Calculated properties

Q: What does GGA-PBEsol give for NaCl-type BaTe (at p = 1 GPa)?
A: The shear modulus (VRH average) is 18.74 GPa, the isotropic Young's modulus in the Voigt–Reuss–Hill (VRH) scheme is 48.02 GPa, the second-order elastic constant C11 is 90.26 GPa, the second-order elastic constant C12 is 9.77 GPa and the second-order elastic constant C44 is 10.60 GPa.

Q: What does GGA-PBEsol give for KF (space group Fm-3m)?
A: The shear modulus (VRH average) is 18.41 GPa, the isotropic Young's modulus in the Voigt–Reuss–Hill (VRH) scheme is 46.82 GPa, the second-order elastic constant C11 is 72.70 GPa, the second-order elastic constant C12 is 15.00 GPa, the second-order elastic constant C44 is 13.51 GPa and the Poisson's ratio (Hill) is 0.272.
When it is measured, the shear modulus is 16.7 GPa (NaCl structure, polycrystal, 298 K, Voigt-Reuss-Hill average of single-crystal constants, from single-crystal elastic constants), the Young's modulus is 41 GPa, the C11 is 64.9 GPa (single crystal, 300 K), the C12 is 14.6 GPa (single crystal, 300 K), the C44 is 12.32 GPa (single crystal, 300 K) and the Poisson's ratio is 0.275 (rock salt, 295 K, Hill average of single-crystal constants, ultrasonic pulse).

Task: estimate the Stillinger-Weber (force field) result for HgZnSSe (space group P3m1).
Answer: shear modulus (VRH average) 25.43 GPa, isotropic Young's modulus in the Voigt–Reuss–Hill (VRH) scheme 67.87 GPa, second-order elastic constant C11 98.91 GPa, second-order elastic constant C12 52.61 GPa, second-order elastic constant C13 49.22 GPa and second-order elastic constant C33 116.7 GPa

Task: estimate the PET-OMAD-S (machine-learned potential) result for L12 AgAu3 (space group Pm-3m).
Answer: shear modulus (VRH average) 28.39 GPa, isotropic Young's modulus in the Voigt–Reuss–Hill (VRH) scheme 79.97 GPa, max. Γ phonon freq. (computed cell) 152.8 cm⁻¹, enthalpy of mixing ΔH_mix with respect to pure Fm-3m gold and Fm-3m silver -42.84 meV/atom, Poisson's ratio (Hill) 0.408 and longitudinal sound speed in the polycrystalline material 3.261 km/s